* cubic double perovskite OsCaBa2O6 (1 1 0) surface, d_slab = 11.9 Å: revPBE (remark: doubtful: it includes the strain energy of another functional's geometry) surface energy σ 0.84 J m-2
* Mo2TiWTe8 [No. 156], neutral missing tellurium atom (site 8 of 8), 36-atom supercell, referenced to the pure elements: rev-vdW-DF2 E_form 2.51 eV
* LiSbS2 [No. 15], neutral missing sulfur atom, 32 atoms per supercell: DFT (PBEsol) mean outward displacement of first-shell atoms from the defect site 0.029 Å, largest atomic shift in the host crystal 0.419 Å
* ordered Ga0.75Al0.25N [No. 156]: DFT (PBEsol) (remark: doubtful: it includes the strain energy of another functional's geometry) formation energy per atom -0.84 eV per atom
* BN [No. 187], 2D sheet, thickness of 3 layers: PW91 electron affinity 1.40 eV [expt.: BN (cubic, F-43m): electron affinity = -0.3 eV]
* ScAl [R-3m], under +4.5% of biaxial strain in the (111) plane: DFT (r2SCAN) DOS near E_F (about ±0.4 eV) 0.521 states/eV per atom
* Ga5CoY [No. 123], calcium-on-yttrium substitution, 1 in every 4 substituted: DFT (r2SCAN) DOS near E_F (about ±0.4 eV) 0.314 states/eV per atom
* Ni2GeSi, (010) film, about 12 Å thick (on the ordered crystal's own axes), with Ti for the outermost Ge: DFT (r2SCAN) DOS near E_F (about ±0.2 eV) 0.455 states/eV per atom, spin polarization P close to the Fermi level 3.80 %, largest atomic spin magnetic moment 0.420 Bohr magnetons
* NbLiS3 (11-20) surface [No. 161], d_slab = 9.5 Å: DFT (PBE) surface energy σ 0.23 J m-2
* ordered Ta0.5Nb0.5PO5 [No. 99]: DFT (PBE) formation energy per atom -2.51 eV per atom
* ordered PtCd0.5Zn0.5 [No. 123]: DFT (PBEsol) volume per atom 15.3 Å3/atom [expt.: volume = 15.22 Å³/atom (diffraction)]
* NiFe2Si (1 1 0) surface [No. 216], d_slab = 7.9 Å: DFT (PBE) work function φ 4.61 eV
* SbP [Aem2], sheet, 2 layers: PBE+D3(BJ) (remark: doubtful) VBM depth below vacuum 3.84 eV
* alpha-SnO [No. 129], 2D sheet, thickness of 2 layers: DFT (LDA) electron affinity 3.63 eV [expt.: SnO (P4/nmm): electron affinity = 3.8 eV (printed film about 4 nm thick, UPS)]
* B1 PbTe (0 0 1) surface, d_slab = 16.1 Å: hybrid DFT (HSE06) electron affinity 3.61 eV [expt.: PbTe (cubic, Fm-3m): electron affinity = 4.6 eV (298 K)]
* GaIn2SbAs2 (11-20) surface [No. 156], d_slab = 8.8 Å: revPBE+D3(BJ) calculated band gap E_g 0.84 eV
* BaSrF4 [R-3m], Ca substituting for Sr, 1 in 4: HSE06@PBE calculated largest energy gap near the Fermi level 8.449 eV, calculated gap between the highest occupied and lowest unoccupied levels 8.449 eV
* ordered W0.5Mo0.5Te2 [No. 8], 2D sheet, thickness of 3 layers: PBE+D3(BJ) (remark: doubtful) VBM depth below vacuum 4.69 eV
* In2GaP2As [Imm2], (010) surface, 18.4 Å film: MACE-MPA-0+D3(BJ) (machine-learned potential) surface energy σ 0.86 J m-2
* Co3Ir (1 1 0) surface [No. 36], d_slab = 8.7 Å: DFT (PBE) magnetic moment 1.53 Bohr magnetons per atom
* Si2CSn [No. 8]: DFT (PBEsol) formation energy per atom 0.45 eV per atom
* Bi4AsTe4Br [No. 12]: PBEsol+D3(BJ) formation energy per atom -0.25 eV per atom
* Pb2GaHg2Pt (11-20) surface [No. 166], d_slab = 9.5 Å: DFT (PBE) work function φ 4.13 eV
* InAlSb2 [P-4m2], neutral In vacancy, 32-atom cell: DFT (r2SCAN) mean outward displacement of first-shell atoms from the defect site -0.315 Å, largest atomic shift in the host crystal 0.386 Å